When Lu2Si2O7 (C2/m) is measured, the Young's modulus is 178 GPa. With DFT (PBEsol), we obtain for lutetium pyrosilicate (C2/m) a shear modulus (Hill average) of 66.04 GPa, a Young's modulus (Hill average) of 173.3 GPa, a Poisson's ratio (Hill average) of 0.312, a longitudinal speed of sound in a polycrystal of 6.221 km/s and a transverse speed of sound in a polycrystal of 3.249 km/s.
With EAM (force field), we obtain for L12 TiPd3 (Pm-3m) a shear modulus (Hill average) of 33.94 GPa, a Young's modulus (Hill average) of 94.32 GPa, an elastic constant C11 of 164.7 GPa, an elastic constant C12 of 131.3 GPa, an elastic constant C44 of 54.39 GPa and a Poisson's ratio (Hill average) of 0.390.
With PET-OMat-S+D3(BJ) (machine-learned potential), we obtain for Al2TeSe (R3m) a shear modulus (Hill average) of 16.38 GPa, a Young's modulus (Hill average) of 40.98 GPa, an elastic constant C11 of 79.40 GPa, an elastic constant C12 of 21.66 GPa, an elastic constant C13 of 8.04 GPa and an elastic constant C33 of 35.90 GPa.
With MACE-MPA-0+D3(BJ) (machine-learned potential), we obtain for AuCuIn2O4 (C2/m) a shear modulus (Hill average) of 33.21 GPa, a Young's modulus (Hill average) of 90.41 GPa, a Poisson's ratio (Hill average) of 0.361, a longitudinal speed of sound in a polycrystal of 4.402 km/s, a transverse speed of sound in a polycrystal of 2.053 km/s and an elastic Debye temperature of 281.6 K.
Experiment gives Se (amorphous) a shear modulus of 3.74 GPa (glass, listed for glass transition range), a Young's modulus of 9.62 GPa and a Poisson's ratio of 0.322 (293 K). With rev-vdW-DF2, we obtain for Se (R-3) a shear modulus (Hill average) of 11.76 GPa, a Young's modulus (Hill average) of 28.17 GPa, an energy relative to the P3221 structure of 41.62 meV/atom and a Poisson's ratio (Hill average) of 0.198.
Calculations on Mg3Zn2O5 (R-3m) with rigid-ion Morse (force field) yield a shear modulus (Hill average) of 105.4 GPa, a Young's modulus (Hill average) of 263.8 GPa, an elastic constant C11 of 320.4 GPa, an elastic constant C12 of 107.8 GPa, an elastic constant C13 of 101.8 GPa and an elastic constant C33 of 326.6 GPa.
Calculations on In4TeSe2S (P3m1) with r2SCAN+rVV10 yield a shear modulus (Hill average) of 15.09 GPa, a Young's modulus (Hill average) of 38.23 GPa, an elastic constant C11 of 68.59 GPa, an elastic constant C12 of 23.52 GPa and an elastic constant C13 of 12.73 GPa.
With PET-OMat-S+D3(BJ) (machine-learned potential), we obtain for Rb2PdC2 (P-3m1) (on the lattice of K2PdC2) a shear modulus (Hill average) of 15.59 GPa, a Young's modulus (Hill average) of 42.24 GPa, an elastic constant C11 of 51.01 GPa, an elastic constant C12 of 35.10 GPa, an elastic constant C13 of 20.90 GPa and an elastic constant C33 of 250.0 GPa.